Simulation summary

- orthorhombic PbIn2S4 (Pnma, No. 62): HSE06 calculated smallest direct band-gap energy E_g,dir 2.43 eV, calculated band gap with SOC 2.00 eV, calculated direct gap E_g,dir with spin-orbit coupling included 2.35 eV
- orthorhombic RbSrPO4 (Pnma, No. 62): HSE06 calculated smallest direct band-gap energy E_g,dir 7.05 eV, calculated band gap with SOC 7.05 eV
- tetragonal LuCuOS (P4/nmm, No. 129): HSE06 calculated smallest direct band-gap energy E_g,dir 2.53 eV, calculated band gap with SOC 2.51 eV
- monoclinic Cs3Sm2TbS6 (C2/m, No. 12): r2SCAN+rVV10 (remark: 4f levels left out) calculated smallest direct band-gap energy E_g,dir 2.68 eV
- tetragonal MgSO4 (I-4, No. 82): HSE06 calculated smallest direct band-gap energy E_g,dir 7.49 eV, calculated band gap with SOC 7.49 eV
- BaCr10O15 (Cmce): HSE06 calculated smallest direct band-gap energy E_g,dir 0.86 eV
- Na4SiO4 (P-1): HSE06 calculated smallest direct band-gap energy E_g,dir 5.13 eV, calculated band gap with SOC 5.04 eV
- monoclinic Dy4Te3S4 (C2/m, No. 12): GW (G₀W₀@r2SCAN) (remark: 4f levels left out) calculated smallest direct band-gap energy E_g,dir 2.51 eV, QP weight at the VBM 0.77, quasi-particle pole strength at the conduction band bottom 0.78, calculated band gap with SOC 2.41 eV, calculated direct gap E_g,dir with spin-orbit coupling included 2.44 eV
- trigonal PaVSiO6 (P312, No. 149): HSE06 calculated smallest direct band-gap energy E_g,dir 2.81 eV, calculated band gap with SOC 2.74 eV
- monoclinic Rb4UBr7 (C2/m, No. 12): HSE06 calculated smallest direct band-gap energy E_g,dir 2.65 eV
- CsTl2Sb2Cl9 (P-3m1): r2SCAN+rVV10 calculated smallest direct band-gap energy E_g,dir 2.39 eV, calculated band gap with SOC 1.97 eV
- monoclinic CsBaZnBr5 (C2/c, No. 15): HSE06 calculated smallest direct band-gap energy E_g,dir 5.11 eV, calculated band gap with SOC 4.95 eV, calculated direct gap E_g,dir with spin-orbit coupling included 4.95 eV
- monoclinic K4HBrCl2 (P2/m, No. 10): r2SCAN+rVV10 calculated smallest direct band-gap energy E_g,dir 4.43 eV
- monoclinic Ti3O5 (C2/m, No. 12): HSE06 calculated smallest direct band-gap energy E_g,dir 1.34 eV; vs lab value: band gap = 0.3 eV (single crystal, 295 K, onset of optical conductivity from polarized reflectivity)
- monoclinic Na2Rh2TiO6 (C2/m, No. 12): HSE06 calculated smallest direct band-gap energy E_g,dir 3.34 eV, calculated band gap with SOC 3.16 eV
- monoclinic C14H10CdN2O5 (P2/c, No. 13): HSE06 calculated smallest direct band-gap energy E_g,dir 2.99 eV, calculated band gap with SOC 2.86 eV
- rhombohedral Ag6InF12 (R-3, No. 148): HSE06 calculated smallest direct band-gap energy E_g,dir 0.33 eV
- orthorhombic Ba5GaRu2O11 (Pnma, No. 62): HSE06 calculated smallest direct band-gap energy E_g,dir 1.97 eV
- orthorhombic TlPSeS2 (Immm, No. 71): HSE06 calculated smallest direct band-gap energy E_g,dir 2.15 eV, calculated band gap with SOC 2.15 eV, calculated direct gap E_g,dir with spin-orbit coupling included 2.15 eV
- orthorhombic InCl2F (Immm, No. 71): HSE06 calculated smallest direct band-gap energy E_g,dir 5.04 eV, calculated band gap with SOC 4.76 eV
- monoclinic RbK3Au2As2 (Pm, No. 6): r2SCAN+rVV10 calculated smallest direct band-gap energy E_g,dir 1.21 eV, calculated band gap with SOC 1.11 eV
- orthorhombic Cs2OsO4 (Cmcm, No. 63): HSE06 calculated smallest direct band-gap energy E_g,dir 2.64 eV
- triclinic AgCd2(BO3)2 (P-1, No. 2): HSE06 calculated smallest direct band-gap energy E_g,dir 2.08 eV
- orthorhombic Zn2MnN3 (Cmc2_1, No. 36): HSE06 calculated smallest direct band-gap energy E_g,dir 1.57 eV
- orthorhombic V2O3F (Imma, No. 74): HSE06 calculated smallest direct band-gap energy E_g,dir 1.91 eV
- hexagonal close-packed Kr: r2SCAN+rVV10 calculated smallest direct band-gap energy E_g,dir 7.95 eV; vs lab value: Kr (solid, Fm-3m): band gap = 11.6 eV (single crystal)
- tetragonal CsAl(NH2)4 (P4/n, No. 85): r2SCAN+rVV10 calculated smallest direct band-gap energy E_g,dir 4.04 eV
- monoclinic Rb2Au2ThSe4 (C2/m, No. 12): r2SCAN+rVV10 calculated smallest direct band-gap energy E_g,dir 0.89 eV, calculated band gap with SOC 0.86 eV
- monoclinic Rb4AuHBr2 (P2/m, No. 10): HSE06 calculated smallest direct band-gap energy E_g,dir 3.46 eV, calculated band gap with SOC 3.36 eV, calculated direct gap E_g,dir with spin-orbit coupling included 3.36 eV
- BaAg2OsCl8 (P-1): HSE06 calculated smallest direct band-gap energy E_g,dir 1.57 eV
- cubic KLiBaZnF6 (F-43m, No. 216): HSE06 calculated smallest direct band-gap energy E_g,dir 8.29 eV, calculated band gap with SOC 8.28 eV
- monoclinic Ga2GeCl8 (C2/m, No. 12): HSE06 calculated smallest direct band-gap energy E_g,dir 4.81 eV, calculated band gap with SOC 4.57 eV